Computed values

Crystal & Symmetry & System & expt. & Theory & Remark & Result \\
\hline
Zn2SnGeO6 & R3 & - & - & SevenNet-l3i5 (machine-learned potential) & - & C$_{44}$ 71.91 GPa; Poisson's ratio from the Hill-averaged bulk and shear moduli 0.307; speed of sound (longitudinal, polycrystalline) 6.665 km s⁻¹; polycrystalline transverse sound velocity 3.517 km s⁻¹; Debye characteristic temperature from elastic data 528.7 K \\
Zn2GaAl3O8 & Cm & -4.5% biaxial strain in the (010) plane & - & DFT (LDA) & - & electron effective mass m* 0.33 m0 \\
CdCl$_2$ (cadmium(II) chloride) & R$\bar{3}$m & - & volume = 24.94 Å³/atom (diffraction) & revPBE+D3(BJ) & - & V/N 24.5 Å³ per atom \\
Al$_2$Cu & C2/m & +0.5% biaxial strain in the (001) plane & - & DFT-r2SCAN & - & d$_{max}$ from Al to its first coordination shell 2.859 Å; strain along the (001) plane normal -0.459 % \\
PbGeSeS$_3$ & P1 & - & - & optB86b-vdW & doubtful & hole conductivity effective mass (directional harmonic mean) 0.575 m0 \\
RhNiAl$_2$ & P4/mmm & - & - & MACE-MPA-0 (machine-learned potential) & without LO-TO splitting & top zone-centre optical mode 367 cm⁻¹ \\
Pb$_2$ScTaO$_6$ (lead scandium tantalum oxide) & P4/mmm & - & - & DFT (LDA) & doubtful & electron effective mass m* 0.42 m0 \\
Mg$_2$ZnO$_3$ & Immm & -1.6% biaxial strain in the (010) plane & - & DFT-PBEsol & - & lowest Γ-point phonon frequency excluding acoustic modes (imaginary reported as negative) 175.1 cm⁻¹; average ε$_∞$ 3.744 \\
CuCdGe$_2$O$_6$ & R3 & - & - & DFT-PBE & - & magnetization M 0.10 μB/atom \\
KBiHf2O6 & Amm2 & - & - & DFT-PBE & - & lattice parameter a 8.303 Å; lattice constant b 5.812 Å; unit-cell parameter c 5.969 Å; density 8.083 g cm⁻³; ⟨d$_{NN}$⟩ 2.146 Å; d$_{min}$(K–first shell) 2.907 Å \\
Hf$_3$SnS$_8$ & - & two-dimensional crystal & - & optB86b-vdW & - & electron affinity (EA) 6.49 eV \\
CsCl-type TmCd & - & - & - & DFT-PBEsol & - & magnetization M 0.64 μB/atom \\
cubic perovskite PbMoO$_3$ & Pm$\bar{3}$m & at 2 GPa & - & DFT-PBE & without LO-TO splitting & top zone-centre optical mode 562 cm⁻¹ \\
barium ruthenium tin oxide Ba2RuSnO6 & P4/mmm & biaxially strained by +1% in the (001) plane & - & HSEsol & doubtful & magnetization M 0.21 μB/atom \\
LuOI (lutetium oxide iodide) & P4/nmm & +2% biaxial strain in the (001) plane & - & PBE+D3(BJ) & without LO-TO splitting & top zone-centre optical mode 506 cm⁻¹ \\
SnGe$_2$Te$_3$ & P3m1 & - & - & DFT-PBEsol & - & V/N 27.6 Å³ per atom \\
NbCr$_2$Si$_6$ & C222 & +2% biaxial strain in the (001) plane & - & PET-MAD-S 1.6 (machine-learned potential) & - & E$_{strained}$ − E$_{unstrained}$ 10.93 meV per atom; average in-plane normal stress (+ tensile, − compressive) 6.555 GPa \\
Zn$_5$HgTe$_6$ & P3m1 & - & - & Stillinger-Weber (force field) & without LO-TO splitting & top zone-centre optical mode 276 cm⁻¹ \\
scheelite-type LuVO4 & I41/a & - & - & DFT-r2SCAN & doubtful: it includes the strain energy of another functional's geometry & formation enthalpy -3.24 eV per atom \\
Mg$_3$ZnO$_4$ & Pm$\bar{3}$m & at 5 GPa & - & DFT (LDA) & - & lowest Γ-point phonon frequency excluding acoustic modes (imaginary reported as negative) 192.1 cm⁻¹; average ε$_∞$ 3.656 \\
Sb2S3 & - & sheet, -0.75% biaxial strain in its plane & - & optB88-vdW & - & hole conductivity effective mass (directional harmonic mean) 1.516 m0 \\
Sc$_4$GaN$_5$ & I4/mmm & on the lattice of Sc4InN5 & - & HSE06+D3(BJ)-ATM & - & calculated band gap 1.29 eV \\
K$_4$Zr$_3$V$_2$O$_{12}$ & P$\bar{3}$m1 & - & - & PBE+U & - & lattice parameter a 5.717 Å; unit-cell parameter c 10.47 Å \\
RuIrO$_4$ & P2$_1$/c & -4.5% biaxial strain in the (001) plane & - & MACE-MPA-0 (machine-learned potential) & - & E$_{strained}$ − E$_{unstrained}$ 60.07 meV per atom; average in-plane normal stress (+ tensile, − compressive) -21.50 GPa \\